Computed values

When Mn_{Co} (site 2 of 2) in NbWIr3Co3 (No. 38) (1 in every 12 substituted) is calculated with r2SCAN, the density of electronic states g(E) within roughly 0.4 eV on either side of the Fermi level is 0.535 states/eV per atom, the near-EF spin polarization is -19.56 %, the M_tot per cell is 13.52 Bohr magnetons and the max. atomic spin moment ms is 3.302 Bohr magnetons. We ran r2SCAN on Pt_{Pd} in Ba4PdAg3 (No. 25) (1 in every 4 substituted) and found that its substitutional energy is -0.59 eV. When Hf_{Ni} in rhombohedral LaNiO3 (25% Hf substitution) is calculated with r2SCAN, the length of lattice vector a is 5.592 Å, the cell length c is 13.42 Å, the ⟨dNN⟩ (dopant site, 6-fold coordination) is 2.045 Å and the ΔV_atom/V_atom is 8.986 %. We ran optPBE-vdW on the (110) surface of HfTiMoNi (P4mm) (4.5 Å film) (remark: doubtful) and found that its density of electronic states g(E) within roughly 0.2 eV on either side of the Fermi level is 1.160 states/eV per atom. We ran PBEsol on neutral Cu_{i} in CuInTe2 (No. 31) (32-atom supercell, elemental reference states) and found that its defect formation enthalpy ΔHf is 0.95 eV. When the (100) face of GeO2 (No. 12) (13.7 Å thick) is calculated with SCAN+rVV10, the calculated band gap Eg is 2.98 eV. In experiments on bulk GeO2 (rutile, P42/mnm), the band gap is 4.6 eV (single crystal, spectroscopic ellipsometry). When SnGeSe2S2 (No. 1) is calculated with rev-vdW-DF2 (remark: doubtful), the me* is 0.25 m₀. We ran SevenNet-0 (machine-learned potential) on Na2TiF6 (No. 162) and found that its bulk modulus B0 is 40 GPa. When neutral C_{i} in Zr3TaS8 (No. 166) (24-atom supercell, elemental reference states) is calculated with rVV10, the defect formation enthalpy ΔHf is 2.15 eV. We ran PBEsol on Pb substituting for Al in Ga4AlAs5 (I-4) (1 in 4) and found that its calculated maximum bandgap in the neighbourhood of the Fermi energy is 0.322 eV and its calculated occupied-unoccupied gap is 0.000 eV. As measured, Al0.2Ga0.8As (alloy, F-43m) has a band gap of 1.7 eV (film, host layers of quantum well solar cell). We ran LDA on CuAl2-type FeGe2 and found that its density of electronic states g(E) within roughly 0.4 eV on either side of the Fermi level is 0.610 states/eV per atom, its near-EF spin polarization is -29.11 % and its max. atomic spin moment ms is 1.191 Bohr magnetons. When FeGe2 (I4/mcm) is measured, the ordered moment is 1 μB (for Fe, 4.2 K, approximate). We ran r2SCAN on a (11-20) film of HfTiNi2 (about 8 Å thick (on the ordered crystal's own axes), with Co for the outermost Ni) and found that its density of electronic states g(E) within roughly 0.2 eV on either side of the Fermi level is 0.802 states/eV per atom. When the (110) face of Ba2AuCu (No. 225) (5.5 Å thick) is calculated with r2SCAN, the mean NN distance is 3.116 Å, the geometric slab thickness excluding atomic radii is 3.088 Å and the minimum interatomic distance is 3.103 Å. We ran rVV10 on Br_{S} (site 1 of 4) in WMo2SnS8 (No. 187) (1 in every 24 substituted) and found that its density of electronic states g(E) within roughly 0.4 eV on either side of the Fermi level is 0.296 states/eV per atom. We ran r2SCAN on Lu_{Np} in NpCuPO (No. 129) (1 in every 8 substituted) and found that its density of electronic states g(E) within roughly 0.4 eV on either side of the Fermi level is 0.353 states/eV per atom, its near-EF spin polarization is 55.02 %, its M_tot per cell is 21.23 Bohr magnetons and its max. atomic spin moment ms is 2.870 Bohr magnetons. When neutral V_{Cu} (next to 12 Cu) in AgCu9 (No. 83) (30-atom cell, Cu-rich growth conditions) is calculated with r2SCAN, the defect formation enthalpy ΔHf is 1.25 eV. When Sr2Cu2ZnO2S2 (No. 139) is calculated with MS-PBEl (remark: doubtful: it includes the strain energy of another functional's geometry), the E_f is -1.38 eV/atom. We ran MACE-MPA-0 (machine-learned potential) on Te_{S} (site 5 of 5) in HgZn5S5Se (No. 156) (1 in every 20 substituted) and found that its substitutional energy is 0.98 eV. When neutral B_{i} in Sc2NO (No. 166) (28-atom supercell, elemental reference states) is calculated with PBEsol, the defect formation enthalpy ΔHf is 4.00 eV. We ran MVS on O_{N} (site 1 of 7) in Ta3Nb4N7 (No. 38) (14.3% O substitution) and found that its density of electronic states g(E) within roughly 0.4 eV on either side of the Fermi level is 0.195 states/eV per atom. When In2GaAlTe4 (No. 5) is calculated with r2SCAN, the E_f is -0.35 eV/atom. When Ti substituting for In in a sheet of InCl3 (1 in 8) is calculated with PBEsol, the M_tot per cell is 1 Bohr magnetons and the max. atomic spin moment ms is 0.693 Bohr magnetons. When a sheet of NbO2I (Pnma) (2 layers) is calculated with LDA, the calculated band gap Eg is 0.84 eV. We ran vdW-DF on the (001) surface of BiGaO3 (Pcca) (9.9 Å film) and found that its calculated smallest valence-to-conduction band gap at the same k-point is 1.996 eV. We ran PBEsol on V4MoSn (Amm2) and found that its volume per atom is 14.5 Å3/atom. When Sc5InGaN7 (R3m) is calculated with MACE-MPA-0 (machine-learned potential), the elastic stiffness constant C44 is 110.4 GPa and the νH is 0.229. We ran rMS-RPBEl on the (100) surface of LiCaBi (Pnma) (3.8 Å film) and found that its calculated band gap Eg is 1.14 eV. When neutral V_{K} in KCu2BiCl6 (No. 148) (40-atom supercell, elemental reference states) is calculated with HSE06 (remark: doubtful: it includes the strain energy of another functional's geometry), the defect formation enthalpy ΔHf is 4.38 eV. We ran rVV10 on a neutral Hf vacancy (site 1 of 2) in Hf4TiS10 (P-3m1) (45-atom cell) and found that its calculated maximum bandgap in the neighbourhood of the Fermi energy is 0.515 eV and its calculated occupied-unoccupied gap is 0.515 eV. When a neutral As vacancy in LaOs4As12 (Im-3) (34-atom cell, from the pure elements) is calculated with SevenNet-l3i5 (machine-learned potential), the defect formation enthalpy ΔHf is 2.38 eV. When Sb substituting for Al in B2 RuAl (Pm-3m) (12.5% Sb) is calculated with HSE06 (remark: doubtful), the density of electronic states g(E) within roughly 0.4 eV on either side of the Fermi level is 0.439 states/eV per atom. When Nb6SeS3 (Amm2) is calculated with MACE-MPA-0 (machine-learned potential) (remark: doubtful: it includes the strain energy of another functional's geometry), the E_f is -0.74 eV/atom.